Simulation summary

At the r²SCAN level, HfZrTaN3 (space group I4mm) shows a V/N of 11.4 A^3/atom.
According to GGA-PBEsol, CaHgF2I2 (space group R-3m) has a lattice parameter a of 3.901 Å, a cell length c of 34.07 Å, a ρ of 5.907 g/cm³, an avg. NN distance rNN of 2.661 Å and a minimum nearest-neighbour distance of 2.381 Å.
According to r²SCAN, TlGaSe2 (space group I4/mcm) has a V/N of 26.7 A^3/atom. In the lab, it shows a volume of 26.01 Å³/atom (diffraction).
At the GGA-PBEsol level, TaCo2Al (space group P4/mmm) shows a lattice parameter a of 2.777 Å, a cell length c of 6.467 Å, a ρ of 10.85 g/cm³, an avg. NN distance rNN of 2.500 Å and a minimum nearest-neighbour distance of 2.453 Å.
According to GGA-PBE, Sc4AlN5 (space group C2/m) has a V/N of 11.0 A^3/atom.
According to GGA-PBEsol, the (010) SiGe surface (space group Cm) (3.9 Å slab, dangling bonds saturated with H) has a calculated minimum vertical band gap of 1.955 eV.
According to GGA-PBEsol, the (100) Ca3H2I4 surface (space group I4/mmm) (film 8.9 angstroms in thickness) has a CBM depth below vacuum of 3.00 eV.
According to r²SCAN, Pd (space group Fm-3m) has a lattice parameter a of 3.918 Å, a ρ of 11.75 g/cm³, an avg. NN distance rNN of 2.770 Å and a minimum nearest-neighbour distance of 2.770 Å. As measured, it has a = 3.891 Å and a density of 12 g/cm³ (at STP).
At the r²SCAN level, the (110) α-KBH4 surface (space group F-43m) (film 11.9 angstroms in thickness) (remark: doubtful: it includes the strain energy of another functional's geometry) shows a surface formation energy of 0.25 J/m².
According to PET-OMAD-S (machine-learned potential), BaPbGe2 (space group C2/m) (remark: doubtful: the cell and its end members may not have kept one structure) has a BaPb3–BaGe3 mixing energy (R-3m endmembers as reference) of 62.22 meV/atom.
At the r²SCAN level, NiAs-type VP (space group P6_3/mmc) (remark: doubtful) shows a Fermi-surface average of vF of 2.420 10⁵ m/s.
At the GGA-PBE level, a neutral Ga vacancy in CuAu-ordered InGaSb2 (space group P-4m2) (32-atom cell) (remark: doubtful) shows a total magnetization of the cell of 0.380 μB and a maximum site-projected spin moment of 0.020 μB.
At the HSE03 level, the (001) cristobalite-type GeO2 surface (space group P4_12_12) (film 5.5 angstroms in thickness) shows a valence band maximum below the vacuum level of 9.18 eV.
According to GGA-PBEsol, the (0001) hcp Mg surface (film 7.7 angstroms in thickness) has an avg. NN distance rNN of 3.179 Å, a vertical distance between the film's topmost and bottommost nuclei of 5.305 Å and a minimum nearest-neighbour distance of 3.179 Å.
At the r²SCAN level, a sheet of In4Se3S (space group C2/m) (1 layer) (remark: doubtful) shows a valence band maximum below the vacuum level of 6.35 eV.
According to GGA-PBEsol, the Al_Si defect (site 2 of 2) in α-Si3N4 (1 out of 12) has a lattice parameter a of 7.855 Å, a cell length c of 5.627 Å, an average distance from the dopant site to its 4 nearest neighbors of 1.836 Å and a relative change in volume per atom of 1.700 %.